DFT results

Within PBE, trigonal Ba₂SrSn₃O₉ in P3̄m1, no. 164 is found to have a volume per atom of 14 Å³ per atom.

orthorhombic SnGe₃O₈ in Immm, no. 71 was studied in LDA, where its volume per atom equals 10 Å³ per atom.

Within PBE+D3(BJ), monoclinic NbS₂Cl₂ in C2/m, no. 12 is found to have a volume per atom of 21 Å³ per atom. When it is measured, the volume is 21.75 Å³/atom (diffraction).

cubic Ga₄AsP₃ in P4̄3m, no. 215 was studied in SevenNet-l3i5 (machine-learned potential), where its volume per atom equals 21 Å³ per atom.